r2SCAN run on BaSb2O6 (P-31m) finished: a-axis lattice thermal conductivity at 300 K (r2SCAN, phonon BTE) = 10.53 W m⁻¹ K⁻¹, lattice contribution to the thermal conductivity along b at 300 K (Boltzmann transport, r2SCAN meta-GGA) = 10.53 W m⁻¹ K⁻¹, lattice contribution to the c-axis thermal conductivity at 300 K from Boltzmann transport theory at the r2SCAN level = 4.03 W m⁻¹ K⁻¹, mean free path above which phonons carry half of the heat at 300 K (Boltzmann transport, r²SCAN) = 24.7 nm, average lattice thermal conductivity κL at 300 K without isotope scattering (Boltzmann transport equation, r2SCAN) = 8.43 W m⁻¹ K⁻¹, fractional four-phonon contribution to the inverse lifetime of heat-carrying phonons at 300 K from Boltzmann transport theory at the r2SCAN level = 6.7 %
the Bethe-Salpeter equation for an X-ray absorption spectrum (on r²SCAN's bands) run on pyrochlore Y2Hf2O7 (Fd-3m) (remark: at one of O's 2 sites) finished: BSE absorption cross-section at the first O K-edge peak = 0.75 Mb
r²SCAN+DMFT at 600 K, paramagnetic run on MnSb2Se4 (C2/m), double counting: following, kelvin: 600 finished: band gap of the paramagnetic state from DMFT = 1.2 eV, largest long-lived local moment along one axis in paramagnetic DMFT = 4.78 Bohr magnetons, largest single-axis instantaneous local moment from dynamical mean-field theory = 4.80 Bohr magnetons [measured: MnSb2Se4 (C2/m): band gap = 0.31 eV (powder, infrared diffuse reflectance)]
r2SCAN run on Nb2ReB2 (P4/mbm) finished: net magnetic moment μ = 0.00 Bohr magnetons per atom